- LiThRuSn [F-43m, no. 216]: r2SCAN meta-GGA net magnetic moment μ 0.00 Bohr magnetons per atom
- rock-salt silver bromide [Fm-3m, no. 225]: r²SCAN+rVV10 m*_DOS,e 0.22 mₑ, m*e along the lightest axis 0.22 mₑ, effective electron mass mn* in the direction of largest mass 0.22 mₑ, hole DOS mass 5.19 mₑ, effective hole mass mh* along the direction of smallest mass 0.66 mₑ, maximum eigenvalue of the hole effective-mass tensor 0.66 mₑ [measured: electron mass = 0.287 m_e, hole mass = 1.71 m_e (single crystal, polaron mass; one of two values from band anisotropy, cyclotron resonance)]
- Li2Zn4O5 [I-4, no. 82]: a calculation of effective masses (r²SCAN on HSE06's structure, without spin-orbit coupling) average hole effective mass (r2SCAN) 2.05 mₑ, m*_DOS,e 0.32 mₑ, m*e along the lightest axis 0.32 mₑ, effective electron mass mn* in the direction of largest mass 0.33 mₑ, vertical energy gap from the conduction band edge to the next band up 5.00 eV, hole DOS mass 5.18 mₑ
- RbNbOI4 [C2]: r2SCAN meta-GGA maximum eigenvalue of the hole effective-mass tensor 12.46 mₑ, energy separation between the highest and second-highest valence bands at the VBM k-point 0.34 eV, closest approach in energy of the next band to the lowest conduction band in the vicinity of the CBM 0.83 eV, minimum energy spacing between the highest and second-highest valence bands near the band edge 0.14 eV, ⟨mh*⟩ parallel to the layers (r²SCAN) 0.79 mₑ
- Ta4N5 [I4/m, no. 87]: r2SCAN meta-GGA optical transmission window width above the lowest-energy plasmon 0.00 eV, hyperbolic bandwidth 0.81 eV, chroma in the L*a*b* color space 8, L* colour parameter 85, CIELAB b* 8, smallest principal value of ħω_p 2.98 eV
- KBaInAs2 [Cmc2_1, no. 36]: HSE06 hybrid DFT E_form -0.77 eV per atom
- Li4Ba [I4/mmm]: r2SCAN meta-GGA net magnetic moment μ 0.00 Bohr magnetons per atom
- LaThTe [I4/mmm]: r²SCAN+rVV10 E_form -1.07 eV per atom
- sodium auride [P6_3/mmc, no. 194]: DFT (PBEsol) net magnetic moment μ 0.00 Bohr magnetons per atom
- Rb3PdF5 [P4bm, no. 100]: r2SCAN meta-GGA V/N 19.7 Å^3/atom
- clinopyroxene zinc metasilicate: r²SCAN+rVV10 static k value 8.1
- sodium lanthanum sulfide [Fd-3m, no. 227]: PBEsol, at 300 K with vibrations atomic volume at room temperature with phonon contributions (PBEsol) 25.53 Å^3/atom
- HfTi2Se3S3 [R3, no. 146]: HSE06 hybrid DFT theoretical min. direct gap 1.12 eV
- (NO)(BrF4) [I4cm, no. 108]: r²SCAN+D4 V/N 14.6 Å^3/atom
- silver chromium diselenide [R-3m, no. 166]: r2SCAN meta-GGA theoretical min. direct gap 1.03 eV [measured: AgCrSe2 (R3m): smallest direct gap = 0.84 eV (film, 100 nm, optical absorption edge)]
- sodium bismuth titanate [R3, no. 146]: r²SCAN, at 0 K, by one route spontaneous polarization Ps 83.4 μC cm⁻² [measured: Bi0.5Na0.5TiO3 (alloy, rhombohedral perovskite, R3c): spontaneous polarisation = 40 μC/cm² (298 K, approximate)]
- SrNi2Ge [P63/mmc]: phonons alone in r²SCAN, at 300 K mean free path of conduction electrons at room temperature with the r2SCAN meta-GGA 9.7 nm
- lithium calcium borate [P6_3/m, no. 176]: r²SCAN, of the electrons alone, at long wavelengths optical refractive index 1.649, optical anisotropy Δn 0.018
- ThAl2C2 [P-3m1, no. 164]: vdW-DF3-opt2 V/N 13.6 Å^3/atom
- YRuGe [P4/nmm]: r2SCAN meta-GGA ρ 7.33 g/cm^3, formation energy with respect to competing phases 46 meV/atom, energy of cohesion 5.53 eV per atom, density of states at the Fermi energy 0.62 per eV per atom
- Ba5Zr2O9 [P2/c, no. 13]: r2SCAN meta-GGA K 90 GPa, elastic shear modulus 31 GPa, Young's modulus of elasticity 83 GPa
- LaBe2Si2 [I4/mmm, no. 139]: PBEsol with the coupling to phonons electronic heat capacity coefficient γel 8.12 mJ/(mol K²)
- SrAgScS3 [Cmcm]: DFT (PBEsol) V/N 20.6 Å^3/atom
- NbSeS3 [P-1]: r²SCAN+rVV10 m*_DOS,e 1.30 mₑ, m*e along the lightest axis 0.30 mₑ, effective electron mass mn* in the direction of largest mass 5.05 mₑ, vertical energy gap from the conduction band edge to the next band up 0.56 eV, hole DOS mass 2.06 mₑ, effective hole mass mh* along the direction of smallest mass 0.53 mₑ
- LiCuWSe4 [I222, no. 23]: r²SCAN+D4 E_form -0.57 eV per atom
- strontium arsenate [R-3m, no. 166]: r2SCAN meta-GGA ρ 4.96 g/cm^3, formation energy with respect to competing phases -162 meV/atom, energy of cohesion 5.12 eV per atom
- Rb2K2CdP2 [R-3m, no. 166]: r²SCAN+rVV10 ρ 2.67 g/cm^3, formation energy with respect to competing phases 1 meV/atom, energy of cohesion 2.15 eV per atom
- LuAlO3 [Pnma]: r2SCAN meta-GGA bulk modulus K 221 GPa
- Pd2BiSb [P-6m2, no. 187]: anisotropic Eliashberg theory in PBEsol superconducting critical temperature Tc (anisotropic Migdal–Eliashberg) 0.8 K
- Na2SrPdBi4 [P4/nmm, no. 129], wavelength: 633, thickness: 10: r²SCAN+rVV10 CIELAB b* 18, chroma in the L*a*b* color space 19, solar absorptance of a flat surface 32 %, daylight transmission through a film of thickness 10 nm 63 %, hyperbolic bandwidth 0.23 eV
- Pb4PtS3 [Pm-3m, no. 221]: HSE06 hybrid DFT theoretical band gap Eg 0.00 eV
- K3In5Se8 [P422]: r²SCAN+rVV10 ρ 4.96 g/cm^3, formation energy with respect to competing phases 26 meV/atom, energy of cohesion 3.32 eV per atom